Simulation summary

compound	symmetry	system	theory	computed band gap [eV]	experiment
ScIr$_2$Ga$_2$	No. 139	on the lattice of LaIr2Ga2	HSE06 hybrid DFT	0.00	-
SrO2	Immm	-1% uniaxial strain along [100]	DD-r2SCANH	5.92	-
Cs$_2$SnHgBr$_6$	No. 148	-	GW (G₀W₀@HSE06)	1.31	-
wurtzite MgTe	-	-	HSEsol	3.19	band gap = 3.49 eV (β, wurtzite, direct)
Cd$_2$Pb$_2$SeS$_3$	No. 5	on the lattice of Cd2Hg2SeS3	HSE06 hybrid DFT	1.17	-
BaCdB$_2$O$_5$	No. 5	on the lattice of BaMgB2O5	HSE06 hybrid DFT	4.66	-
Lu$_2$BiSbO$_6$	No. 146	-1% biaxial strain in the (0001) plane	HSE06 hybrid DFT	3.93	-
FePt2Sb	I4/mmm	on the lattice of FeRh2Sb	DFT (PBEsol)	0.00	-
wurtzite AlP	P63mc	+2% biaxial strain in the (0001) plane, other dimensions held	DSH	2.77	unstrained AlP (F-43m): band gap = 2.45 eV (300 K, indirect absorption edge)
CsRbH$_4$N$_2$	No. 6	+3% biaxial strain in the (001) plane	DD-r2SCANH	5.21	-
Au$_7$Cu	No. 225	-	SG4	0.00	-
CaHfGeO5	C2/c	-	HSE06 hybrid DFT	5.70	-